Ba3IrMn2O9 in R3m by PBE -> largest single-site spin moment (m_max) 2.501 Bohr magnetons
LiCoF₄ in P2₁/c, -1% uniaxial strain along [100] by PBE (remark: not the ground state) -> largest single-site spin moment (m_max) 3.115 Bohr magnetons, strain energy 0.272 meV per atom, uniaxial normal stress (compression negative) -0.616 GPa; vs experiment: LiCoF4 (P21/c): ordered moment = 3.62 μB (for Co, at 2 K, by neutron diffraction, on a powder)
CdZn3Cr4O12 in Im-3 by r2SCAN -> largest single-site spin moment (m_max) 2.260 Bohr magnetons
Na₂FeO₃ in Cmc2₁, -0.5% biaxial strain in the (001) plane by PBEsol -> largest single-site spin moment (m_max) 2.605 Bohr magnetons, strain energy 0.268 meV per atom, average in-plane stress (σ_xx + σ_yy)/2 (tensile > 0) -0.485 GPa
KNaNiF₄ in Fmm2, -1.5% biaxial strain in the (001) plane, other dimensions held by r2SCAN -> largest single-site spin moment (m_max) 1.695 Bohr magnetons, strain energy 3.897 meV per atom, average in-plane stress (σ_xx + σ_yy)/2 (tensile > 0) -2.553 GPa
CuBr₂ (cupric bromide) in P3̄m1 by HSE06 -> largest single-site spin moment (m_max) 0.412 Bohr magnetons; vs experiment: CuBr2 (C2/m): ordered moment = 0.39 μB (for Cu, 1.8 K, neutron powder diffraction)
Mn₄Ti₂O₉F₂ in C2/m by PBE+U -> largest single-site spin moment (m_max) 4.030 Bohr magnetons
ilmenite-type SnMnO3 in R-3, at 5 GPa by PBEsol -> largest single-site spin moment (m_max) 3.959 Bohr magnetons
HfVO₄ in Pmmn, at 8 GPa by LDA+U -> largest single-site spin moment (m_max) 1.095 Bohr magnetons
V₃NiO₄F₄ in Ama2 by PBE+U -> largest single-site spin moment (m_max) 1.890 Bohr magnetons
MnZn₂Te₃ in Cm, -0.8% uniaxial strain along [100] by PBE -> largest single-site spin moment (m_max) 4.143 Bohr magnetons, strain energy 0.295 meV per atom, uniaxial normal stress (compression negative) -0.394 GPa
CuAgCr₂Ti₂S₈ in Imm2, +3% uniaxial strain along [100] by HSE06 -> largest single-site spin moment (m_max) 3.033 Bohr magnetons
FeNiV₂O₈ in C2/m by PBE+U -> largest single-site spin moment (m_max) 4.260 Bohr magnetons
MoVTe₄ in P6̄m2, -1.5% biaxial strain in the (0001) plane by PBEsol -> largest single-site spin moment (m_max) 0.961 Bohr magnetons
KNi₂F₆ in C2/c by PBE+U -> largest single-site spin moment (m_max) 2.310 Bohr magnetons
Eu₃CoSi₂Ge in C2/m by PBE+U -> largest single-site spin moment (m_max) 6.750 Bohr magnetons
Li₄Co₃NiO₈ in R3̄m by PBE+U -> largest single-site spin moment (m_max) 1.480 Bohr magnetons
Y2Co11Ni6 in R-3m by PBE -> largest single-site spin moment (m_max) 1.650 Bohr magnetons
Rb₄Cu₃CoF₁₂ in Amm2 by PBE+U -> largest single-site spin moment (m_max) 2.760 Bohr magnetons
H4MnO2Cl2 in C2/m by HSEsol -> largest single-site spin moment (m_max) 4.583 Bohr magnetons
SrFe₃Si₂ in Imma by PBE -> largest single-site spin moment (m_max) 1.810 Bohr magnetons
FeNiCl4 in C2/m, +1.6% uniaxial strain along [010] by rev-vdW-DF2 -> largest single-site spin moment (m_max) 3.547 Bohr magnetons, strain energy 0.905 meV per atom, uniaxial normal stress (compression negative) 1.097 GPa
Cs₆NiCdO₂ in P6̄m2, -1% biaxial strain in the (10-10) plane by PBE -> largest single-site spin moment (m_max) 0.760 Bohr magnetons, average in-plane stress (σ_xx + σ_yy)/2 (tensile > 0) -0.136 GPa
Mn₂₁In₂P₆ in Fm3̄m by PBE -> largest single-site spin moment (m_max) 3.250 Bohr magnetons